Computed values

Q: What does PET-OMAD-S (machine-learned potential) give for orthorhombic ZrSi₂O₆ [No. 21] (-1% strain applied along the [100] axis)?
A: The V/N is 17.1 Å^3/atom.

Q: What does DFT (PBE) give for tetragonal HfZr₂VN₄ [No. 99]?
A: The V/N is 11.4 Å^3/atom.

Q: What does DFT (PBEsol) give for Ba3Si6N2O12 [P-3]?
A: The V/N is 13.7 Å^3/atom.

Q: What does DFT (PBE) give for B2 LuAu [Pm-3m]?
A: The V/N is 22.1 Å^3/atom.
In experiments on LuAu (Pm-3m), the volume is 21.35 Å³/atom (diffraction).

Q: What does DFT (PBEsol) give for Pt [Fm-3m]?
A: The V/N is 15.0 Å^3/atom.
When it is measured, the volume is 15.09 Å³/atom (diffraction).

Q: What does DFT (PBEsol) give for rhombohedral TaWMoN₃ [No. 146] ((0001)-plane biaxial strain: +1.5%)?
A: The V/N is 10.4 Å^3/atom.

Q: What does DFT (PBE) give for hexagonal HfCrN₂ [No. 187]?
A: The V/N is 10.1 Å^3/atom.

Q: What does rVV10 give for monoclinic WTi₃Si₄ [No. 6]?
A: The V/N is 14.8 Å^3/atom.

Task: estimate the rigid-ion Morse (force field) result for rhombohedral MgScAlO₄ [No. 160] ((0001)-plane biaxial strain: +0.5%).
Answer: V/N 10.8 Å^3/atom

Task: estimate the DFT (PBE) result for rhombohedral Mg₂BiBr [No. 166].
Answer: V/N 28.4 Å^3/atom

Task: estimate the PET-OMat-S (machine-learned potential) result for orthorhombic ordered Hf₀.₅Ti₀.₅B [No. 26].
Answer: V/N 11.9 Å^3/atom

Q: What does r²SCAN+D3(BJ) give for hexagonal ZrBr₃ [No. 193] ((11-20)-plane biaxial strain: +2.4%)?
A: The V/N is 31.9 Å^3/atom.